Calculated properties

At the B3LYP level, double perovskite barium gadolinium niobate [I4/m, No. 87] shows a calculated smallest direct gap of 4.89 eV.
According to HSE06, corrected for spin-orbit coupling, Ta4AlC3 [P63/mmc] has a heat of formation of -0.70 eV atom⁻¹.
In experiments on NaCl (Fm-3m), the highest zone-centre phonon is 164 cm⁻¹ (film, far-infrared transmission). According to PET-MAD, harmonic, on a structure that the potential relaxed and DFT didn't, rock-salt NaCl [Fm-3m, No. 225] (remark: without LO-TO splitting) has a maximum zone-center phonon frequency (no LO-TO splitting) of 173 1/cm.
Experiment gives MgWO4 (P2/c) a formation enthalpy of -345.2 kcal/mol (298 K). According to PBEsol, monoclinic magnesium wolframate has a heat of formation of -2.50 eV atom⁻¹.